{"compound": "Cu1 O4 Y2", "space_group": "I4/mmm, tetragonal", "method": "r2SCAN", "net magnetization [μB/atom]": 0.00}
{"compound": "Li20Ni6N9", "space_group": "P-62m", "method": "r2SCAN", "atomic volume [Å³ per atom]": 10.9}
{"compound": "Cr1 Fe3 Mo2 O12", "space_group": "P-1, triclinic", "method": "r2SCAN+U", "net magnetization [μB/atom]": 0.00}
{"compound": "Ni1 Sb2 Te5", "space_group": "P3, trigonal", "method": "r2SCAN+rVV10", "enthalpy of formation [eV atom⁻¹]": -0.12}
{"compound": "Ga1 Mo1 O6 Y1", "space_group": "P21/c, monoclinic", "method": "r2SCAN+rVV10", "density [g cm⁻³]": 5.28, "formation energy with respect to competing phases [meV per atom]": 18, "atomization energy per atom [eV atom⁻¹]": 6.08}
{"compound": "Al2 Fe1 Ta1", "space_group": "Cmcm, orthorhombic", "method": "r2SCAN", "density [g cm⁻³]": 8.15, "formation energy with respect to competing phases [meV per atom]": 204, "atomization energy per atom [eV atom⁻¹]": 5.09, "D(E_F) [per eV per atom]": 0.45}
{"compound": "F1 La3 O4", "space_group": "R-3m, rhombohedral", "method": "r2SCAN", "density [g cm⁻³]": 6.40, "formation energy with respect to competing phases [meV per atom]": 4, "atomization energy per atom [eV atom⁻¹]": 6.86}
{"compound": "La2 O5 Zr1", "space_group": "Pnma, orthorhombic", "method": "r2SCAN", "density [g cm⁻³]": 6.93, "formation energy with respect to competing phases [meV per atom]": 57, "atomization energy per atom [eV atom⁻¹]": 7.18}
{"compound": "B1 Ge2 Li2 Ru2", "space_group": "I4/mmm, tetragonal", "method": "r2SCAN", "atomic volume [Å³ per atom]": 15.3}
{"compound": "Cu4 I2 O1", "space_group": "Cmme, orthorhombic", "method": "r2SCAN+rVV10", "atomic volume [Å³ per atom]": 21.0}
{"compound": "Ag2 Hf1 O5 Ti1", "space_group": "Cmm2, orthorhombic", "method": "r2SCAN", "enthalpy of formation [eV atom⁻¹]": -2.36}
{"compound": "pure-silica chabazite (SiO2)", "method": "r2SCAN+rVV10", "incompressibility [GPa]": 60, "measured": "SiO2 (rutile type, P42/mnm): bulk modulus = 306 GPa (single crystal, Brillouin scattering)"}
{"compound": "(102) La1 N2 Ti1 surface", "space_group": "P4/nmm, tetragonal", "method": "PBEsol", "work function Φ [eV]": 3.62}
{"compound": "Be7 Co2 Ga3 Pt8", "space_group": "Pmmm, orthorhombic", "system": "compare: mixture", "method": "BEEF-vdW", "E_f (BEEF-vdW) [eV atom⁻¹]": -0.570, "formation energy uncertainty from the BEEF-vdW ensemble [eV atom⁻¹]": 0.110, "spread of ΔE = E − E(competing-phase mixture) [meV per atom]": 38, "ensemble fraction with E < E(competing-phase mixture) [%]": 16}
{"compound": "Mg1 Mn6 Ta2", "space_group": "I41/amd, tetragonal", "method": "a learned potential, on a structure that the potential relaxed and DFT didn't", "volume after relaxation with a machine-learning interatomic potential instead of DFT [Å³ per atom]": 13.51, "MLIP formation energy (MLIP-relaxed structure, no DFT relaxation) [eV atom⁻¹]": -0.014, "ΔE_MLIP vs. competing phases (MLIP-relaxed, not DFT-relaxed) [meV per atom]": 94}
{"compound": "MgRu2O5", "space_group": "Cm", "method": "r2SCAN", "density [g cm⁻³]": 5.38, "formation energy with respect to competing phases [meV per atom]": 206, "atomization energy per atom [eV atom⁻¹]": 5.00}
{"compound": "NbMoMnB2", "space_group": "P4/mbm", "system": "(101) surface", "method": "r2SCAN", "E_surf [J/m2]": 2.96}
{"compound": "Mo1 O7 Sb1 Y1", "space_group": "C2/c, monoclinic", "method": "r2SCAN+rVV10", "enthalpy of formation [eV atom⁻¹]": -2.40}
{"compound": "CuGe2O5", "space_group": "P2/m", "method": "r2SCAN", "net magnetization [μB/atom]": 0.00}
{"compound": "Be1 C1 N2", "space_group": "I-4m2, tetragonal", "method": "HSE06", "computed band gap [eV]": 5.01}
{"compound": "Hf1 Nb2 O7", "space_group": "Cm, monoclinic", "method": "r2SCAN+rVV10", "density [g cm⁻³]": 5.64, "atomization energy per atom [eV atom⁻¹]": 7.17}
{"compound": "Bi1 Co2 Se5 Y1", "space_group": "P21/m, monoclinic", "method": "r2SCAN+rVV10", "largest atom-resolved magnetic moment [Bohr magnetons]": 2.32, "spontaneous magnetization [T]": 0.00, "abs((N_↑ − N_↓)/(N_↑ + N_↓)) at E_F [%]": 0.00, "FM stabilisation energy against the most favourable competing order [meV per magnetic atom]": -121}
{"compound": "In1 Pt2 Sb1", "space_group": "Pmn21, orthorhombic", "method": "r2SCAN+rVV10", "net magnetization [μB/atom]": 0.00}
{"compound": "Ta4Si", "space_group": "C2", "method": "r2SCAN", "atomic volume [Å³ per atom]": 17.2}